FeMg3S8 in R-3, -1.5% biaxial strain parallel to (11-20) | GGA-PBEsol | strain normal to the (11-20) plane: 1.116 %
ScGaO3 in Pnma, uniaxial [001] strain of +0.75% | r²SCAN | calculated band gap: 4.72 eV
LiAgH3 in R3c | GGA-PBEsol | density of states within about 0.2 eV of the Fermi level: 0.109 states/eV per atom
TiSSe, 2D sheet, using the MoSSe cell parameters | HSE | calculated smallest direct gap: 0.785 eV
HgZn5S3Se3 in P3m1 | MACE-MPA-0 (machine-learned potential) | volume: 23.1 Å³/atom
Fe2PtNi9 in P4/mmm, uniaxial [100] strain of -2% | EAM (force field) | energy relative to the unstrained cell: 1.396 meV/atom | uniaxial stress, positive in tension: -1.890 GPa
Fe2Mo in P63/mmc, +2% biaxial strain parallel to (10-10) | GGA-PBEsol (remark: doubtful) | density of states within about 0.4 eV of the Fermi level: 1.211 states/eV per atom | spin polarisation near the Fermi level: 9.83 % | largest spin moment on one atom: 1.191 μB | energy relative to the unstrained cell: 13.43 meV/atom | mean in-plane stress, positive in tension: 9.128 GPa
CoNi2Si6 in Immm, +0.75% biaxial strain parallel to (001) | RPBE | calculated band gap: 0.00 eV
TaNbN2 in Imm2, +1% uniaxial strain along [001] | GGA-PBE | lattice constant a: 2.944 Å | lattice constant b: 5.769 Å | lattice constant c: 5.165 Å | density: 11.43 g/cm³ | mean distance to the nearest neighbour: 2.233 Å | shortest distance from Nb to its first shell of neighbours: 2.235 Å
InGaAlSb3 in P3m1 | GGA-PBEsol (remark: without LO-TO splitting) | top optical phonon: 313 cm-1
ordered InAs0.25P0.75 in P-43m | DFT-LDA | volume: 25.3 Å³/atom
A15 Ta3Au, +1.5% biaxial strain parallel to (001) | GGA-PBEsol | density: 17.33 g/cm³ | mean distance to the nearest neighbour: 2.671 Å | shortest distance from Au to its first shell of neighbours: 2.887 Å | longest distance from Au to its first shell of neighbours: 2.934 Å | strain normal to the (001) plane: -0.785 %
CuZnSn2O6 in R3 | GGA-PBE | energy of formation: -1.28 eV/atom
ordered Sc0.5In0.25Al0.25N in P4/mmm | GGA-PBEsol | elastic Debye temperature: 749.4 K
ScRuFe2O6 in R3 | GGA-PBEsol | density: 5.648 g/cm³ | mean distance to the nearest neighbour: 1.960 Å | lattice constant a: 5.048 Å | lattice constant c: 14.13 Å | mean distance from the Sc site to its 6 nearest neighbours: 2.093 Å
NbTi3O8 in Pmm2 | LAK | density of states within about 0.4 eV of the Fermi level: 0.478 states/eV per atom
MgMnF4 in Cmmm, using the MgCoF4 cell parameters | HSE | net moment: 0.83 μB/atom
PbGe2Se3 in P-3m1 | PET-MAD-S 1.6 (machine-learned potential) | volume: 24.8 Å³/atom
AlPt3 in Pm-3m | GGA-PBEsol | energy of formation: -0.69 eV/atom; vs observed: AlPt3 (P4/mbm): formation enthalpy = -280 kJ/mol (quoted from the de Boer 1988 and Pretorius 1991 compilations)
ScInGa2O6 in Cm, -1% biaxial strain parallel to (001) | GGA-PBE | volume: 12.3 Å³/atom
fluorite-type TiH2, +2.4% [111] uniaxial strain, lateral dimensions fixed | SCAN | density of states within about 0.2 eV of the Fermi level: 0.509 states/eV per atom | mean Fermi velocity: 1.927 10⁵ m/s | energy relative to the unstrained cell: 0.362 meV/atom | uniaxial stress, positive in tension: 2.340 GPa
delta-WN in P-6m2 | DFT-LDA | elastic constant C13: 299.5 GPa | elastic constant C33: 785.1 GPa | elastic constant C44: 135.7 GPa | Poisson's ratio (Hill average): 0.305 | longitudinal speed of sound in a polycrystal: 6.411 km/s | transverse speed of sound in a polycrystal: 3.393 km/s
ZrGeO4 in I41/a, -1.2% biaxial strain in the (110) plane | GGA-PBE | calculated band gap: 3.84 eV
PbSi2N4 in I-42d | GFN1-xTB (tight binding) | volume: 12.5 Å³/atom